{"compound": "α-copper gallium oxide", "system": "+1.6% uniaxial strain along [0001]", "method": "HISS", "theoretical minimum direct energy gap [eV]": 4.659, "expt.": "unstrained CuGaO2 (Pna21): band gap = 1.47 eV (powder, diffuse reflectance absorption edge)"}